Simulation summary

## chalcopyrite MgSiN₂ (I4̄2d, no. 122), uniaxial strain ε = +0.5% along [001]
PBEsol results
lattice constant a: 4.600 Å
lattice constant c: 8.031 Å
density: 3.143 g/cm³
mean distance to the nearest neighbour: 1.839 Å
shortest distance from Mg to its first shell of neighbours: 2.097 Å
longest distance from Mg to its first shell of neighbours: 2.097 Å
measured: unstrained MgSiN2 (Pna21): density = 3.12 g/cm³ (X-ray density, X-ray powder diffraction)

## orthorhombic tridymite (SiO₂) (C222₁, no. 20), uniaxial strain ε = +2% along [010]
PBE results
lattice constant a: 5.040 Å
lattice constant b: 9.102 Å
lattice constant c: 8.319 Å
density: 2.091 g/cm³
mean distance to the nearest neighbour: 1.621 Å
shortest distance from Si to its first shell of neighbours: 1.616 Å
measured: SiO2 (C2221): a = 5.034, b = 8.755, c = 8.212 Å (diffraction, on the paper's own axes); unstrained SiO2 (α-tridymite, C2221): density = 2.26 g/cm³

## MgHgCl4 (P-4m2)
PBE+D3(BJ) results
lattice constant a: 4.026 Å
lattice constant c: 10.02 Å
density: 3.748 g/cm³
mean distance to the nearest neighbour: 2.449 Å
shortest distance from Mg to its first shell of neighbours: 2.368 Å
longest distance from Mg to its first shell of neighbours: 2.368 Å

## GaAlNP (Pmm2, no. 25)
PBE results
lattice constant a: 3.511 Å
lattice constant b: 3.570 Å
lattice constant c: 4.949 Å
density: 3.793 g/cm³
mean distance to the nearest neighbour: 2.084 Å
shortest distance from N to its first shell of neighbours: 1.977 Å

## CdZnSSe (Pmm2, no. 25), (010) in-plane biaxial strain of +1%
PBE results
lattice constant a: 4.115 Å
lattice constant b: 4.090 Å
lattice constant c: 5.945 Å
density: 4.793 g/cm³
mean distance to the nearest neighbour: 2.474 Å
shortest distance from Se to its first shell of neighbours: 2.490 Å

## SiC (I4̄m2, no. 119), (001) in-plane biaxial strain of +2%
PBEsol results
lattice constant a: 3.018 Å
lattice constant c: 23.66 Å
density: 3.089 g/cm³
mean distance to the nearest neighbour: 1.826 Å
shortest distance from C to its first shell of neighbours: 1.735 Å
longest distance from C to its first shell of neighbours: 1.875 Å
measured: unstrained SiC (4-layer polytype, P63mc): density = 3.21 g/cm³ (ceramic, sintered, mixed 4H/6H, powder with 0.6 wt% O)

## PbCd₄S₄Se (I4̄m2, no. 119)
LDA results
lattice constant a: 4.183 Å
lattice constant c: 30.23 Å
density: 5.426 g/cm³
mean distance to the nearest neighbour: 2.548 Å
shortest distance from S to its first shell of neighbours: 2.510 Å
longest distance from S to its first shell of neighbours: 2.789 Å

## Ag (Fm-3m)
PBE results
lattice constant a: 4.147 Å
density: 10.05 g/cm³
mean distance to the nearest neighbour: 2.932 Å
measured: a = 4.086 Å (fcc), density = 10.5 g/cm³ (pure)

## TaNbMo₂P₄ (Amm2, no. 38), (001) in-plane biaxial strain of -1.5%
r2SCAN results
lattice constant a: 3.228 Å
lattice constant b: 6.398 Å
lattice constant c: 11.54 Å
density: 8.220 g/cm³
mean distance to the nearest neighbour: 2.457 Å
shortest distance from Nb to its first shell of neighbours: 2.486 Å

## HfTiO₄ (Pmmm, no. 47), (001) in-plane biaxial strain of -2%
r2SCAN results
lattice constant a: 3.036 Å
lattice constant b: 6.516 Å
lattice constant c: 6.736 Å
density: 7.235 g/cm³
mean distance to the nearest neighbour: 1.975 Å
shortest distance from Ti to its first shell of neighbours: 1.917 Å
measured: unstrained HfTiO4 (Pbcn): density = 7.21 g/cm³

## weberite-type Y₃TaO₇ (C222₁, no. 20)
PBEsol results
lattice constant a: 7.465 Å
lattice constant b: 10.44 Å
lattice constant c: 7.398 Å
density: 6.448 g/cm³
mean distance to the nearest neighbour: 2.088 Å
measured: a = 7.424, b = 10.476, c = 7.452 Å (diffraction, on the paper's own axes)

## Ga₅AlN₅P (P3m1, no. 156), at 8 GPa
PBEsol results
lattice constant a: 3.208 Å
lattice constant c: 15.99 Å
density: 5.553 g/cm³
mean distance to the nearest neighbour: 1.944 Å
shortest distance from P to its first shell of neighbours: 2.188 Å
longest distance from P to its first shell of neighbours: 2.308 Å